Task: estimate the HSE06 result for orthorhombic Zn3Pd2NiSc6 in Cmmm.
Answer: ΔHf -0.64 eV atom⁻¹

Task: estimate the LDA result for Mg3HgS4 in Cmmm (remark: doubtful: it includes the strain energy of another functional's geometry).
Answer: ΔHf -1.28 eV atom⁻¹

Q: What does HSE06 give for trigonal magnesium antimonate in P-31m (remark: doubtful: two programs disagree under PBEsol)?
A: The ΔHf is -1.72 eV atom⁻¹.
As measured, MgSb2O6 (bystromite (tetragonal), P42/mnm) has a formation enthalpy of -2.007 eV/atom (powder, 298.15 K, high-temperature oxide melt solution calorimetry).

Q: What does r2SCAN give for InAlPSb in Pmm2?
A: The ΔHf is -0.35 eV atom⁻¹.

Task: estimate the PBEsol result for orthorhombic Au2Cs4SbP in Amm2.
Answer: ΔHf -0.48 eV atom⁻¹

Task: estimate the WC result for triclinic AgLu3O6 in P-1 (remark: doubtful: it includes the strain energy of another functional's geometry).
Answer: ΔHf -2.81 eV atom⁻¹

Task: estimate the vdW-DF3-opt1 result for cubic RuMoW2 in Fm-3m.
Answer: ΔHf 0.17 eV atom⁻¹

Task: estimate the MS-B86bl result for tetragonal Al2InZn2 in I4/mmm.
Answer: ΔHf 0.07 eV atom⁻¹